Computed values

compound, symmetry, system, experimental value, method, result
MoGeC₂, P3m1, -, -, GGA-PBEsol, lowest optical phonon at the zone centre (negative if imaginary) 77.88 cm⁻¹
SnSiO₄, I4₁md, +1.2% (001) biaxial strain, -, GGA-PBEsol, computed smallest direct gap 2.271 eV
SiSn, R3̄m, -, -, r²SCAN, density of states within about 0.2 eV of the Fermi level 0.182 states/eV per atom; mean Fermi velocity 4.486 10⁵ m/s; shear modulus (Hill average) 28.17 GPa; Young's modulus (Hill average) 72.39 GPa; elastic constant C11 83.99 GPa; elastic constant C12 36.95 GPa
AgInPb2, P-6m2, -, -, MACE-MPA-0 (machine-learned potential), formation energy 0.09 eV per atom
Fe2PtPd, P4/mmm, -, -, GGA-PBE, formation energy -0.19 eV per atom
BaSrF₄, R3̄m, -, -, GGA-PBEsol, bulk modulus 68 GPa
IrPt3Ge2Si2, Pm, -, -, GGA-PBE, shortest distance from Pt to its first shell of neighbours 2.394 Å; longest distance from Pt to its first shell of neighbours 3.181 Å
wurtzite gallium monophosphide, P6₃mc, "+2% (101̄0) biaxial strain, out-of-plane dimension fixed", "GaP (wurtzite, P63mc): band gap 2.13 eV (nanostructure, 4 K)", GW (G0W0 from PBEsol), computed smallest direct gap 2.015 eV
rock-salt lanthanum monosulphide, Fm3̄m, at 3 gigapascals, -, AM05, density of states within about 0.2 eV of the Fermi level 0.531 states/eV per atom; mean Fermi velocity 7.361 10⁵ m/s
hcp elemental iron, P6₃/mmc, -, Fe (Im-3m): density 7.8 g/cm³ (99.98% pure), GGA-PBEsol, density 9.468 g/cm³; mean distance to the nearest neighbour 2.377 Å; lattice constant a 2.427 Å; lattice constant c 3.840 Å; mean distance from the Fe site to its 12 nearest neighbours 2.402 Å
Ga₃As₂Sb, P3m1, -, -, PBE0, computed band gap 0.97 eV
SrCaW₂O₆, P4/mmm, -, -, PET-OMAD-S (machine-learned potential), volume 12.4 Å³ per atom